GGA-PBEsol predicts that double perovskite MgLa2ZrO6 has a lattice constant a of 5.636 Å, a lattice parameter b of 5.761 Å, a lattice parameter c of 9.792 Å, a density of 6.226 g/cm³, a nearest-neighbor distance averaged over all atoms of 2.143 Å and a conventional unit cell angle β of 124.8 deg.
PET-MAD-S 1.6 (machine-learned potential) gives CuAu-ordered GaAlN2 a volume of 10.9 A^3/atom.
r²SCAN+D3(BJ) predicts that In8Te2Se3S3 (Cm) has an electron band mass of 0.13 m_e.
rev-vdW-DF2 predicts that Pb3P2As4Cl4 (P3m1) has a lattice constant a of 6.407 Å, a lattice parameter c of 9.771 Å, a density of 5.379 g/cm³, a nearest-neighbor distance averaged over all atoms of 2.408 Å, a minimum first-shell coordination distance d_min of Cl of 2.122 Å and a longest Cl–neighbour distance in the first coordination sphere of 2.599 Å.
GGA-PBE predicts that MgZnO2 (P3m1) (biaxially strained by +1.6% in the (0001) plane) has a strain component in the direction normal to (0001) of -1.741 %.
Tersoff (force field) predicts that CSi7 (Amm2) (-1% [010] uniaxial strain) has a volume of 17.1 A^3/atom.
LDA predicts that MnNiS2 (R-3m) has a net magnetization of 0.75 μB/atom.
GGA-PBEsol predicts that CoPtNi2Si4 (Pm) (+2.4% biaxial strain in the (001) plane) has a volume of 12.9 A^3/atom.
GGA-PBEsol predicts that InAlPSb (Pmm2) (under 1.5 GPa pressure) has a volume of 21.2 A^3/atom.
GGA-PBE gives TiGeO4 (Cmmm) (at 2.5 GPa) a calculated direct band gap of 1.326 eV.
GGA-PBEsol gives Y3InAlN5 (Cm) a directionally averaged hole effective mass (harmonic mean) of 0.591 m_e.
GGA-PBEsol gives CrFeAs2 (P-3m1) a density of 7.434 g/cm³, a nearest-neighbor distance averaged over all atoms of 2.413 Å, a lattice constant a of 3.592 Å, a lattice parameter c of 5.152 Å and a mean bond length between the As site and its 6 nearest neighbours of 2.443 Å.
r²SCAN predicts that AlGaMgS4 (R3m) has an enthalpy of formation of -1.08 eV/atom.
LDA gives ThGa2 (P6/mmm) (+1.5% biaxial strain in (0001), no Poisson relaxation) a D(E) averaged from about 0.2 eV below to about 0.2 eV above EF of 0.233 states/eV per atom, a ⟨vF⟩ of 4.382 10⁵ m/s, an E(ε) − E(0) of 7.770 meV atom⁻¹ and an average in-plane stress (tensile positive) of 3.809 GPa.
GGA-PBE predicts that Mn8RuZn7Bi8 (Fm-3m) has a calculated k-mesh bandgap (can be wider than the actual bandgap, values under 0.1 eV given as 0) of 0.00 eV.
WC predicts that Ni3Fe (Pmmn) (biaxially strained by +1% in the (001) plane) has a D(E) averaged from about 0.2 eV below to about 0.2 eV above EF of 0.915 states/eV per atom, a degree of spin polarisation around EF of -64.49 % and a largest on-site spin moment of 2.888 μB. As measured, unstrained Ni3Fe (Cu3Au type, Pm-3m) has an ordered moment of 2.97 μB (for Fe, ordered, neutron diffraction).
HSE06@PBE predicts that Pb6HgZnTe8 (P2/m) has a calculated band gap Eg of 0.81 eV.
r²SCAN predicts that Sr3FeCoO6 (R-3c) has a net magnetization of 0.45 μB/atom.
r²SCAN+rVV10 gives GaTaC2 (P63mc) a volume of 13.3 A^3/atom.
PBE+U gives spinel zinc cobaltite a lattice constant a of 8.152 Å. As measured, ZnCo2O4 (Fd-3m) has a = 8.047 Å (spinel).
GGA-PBE gives MnPtAs (P-62m) (in the ferromagnetic phase) (remark: doubtful) an enthalpy of formation of -0.18 eV/atom.
PBE+D3(BJ) predicts that wurtzite AlAs (P63mc) has a calculated direct band gap of 1.794 eV. Experiment gives AlAs (phase not stated) a smallest direct gap of 3.13 eV (4 K).
MACE-MPA-0 (machine-learned potential) gives NiMn (R-3m) (+3% biaxial strain in the (0001) plane) a volume of 12.0 A^3/atom. Measurements on unstrained NiMn (P4/mmm) find a volume of 11.89 Å³/atom (diffraction).
GGA-PBE gives PbSi2CGe2 (P3m1) (remark: without LO-TO splitting) a highest Γ-point phonon frequency of 712 cm-1.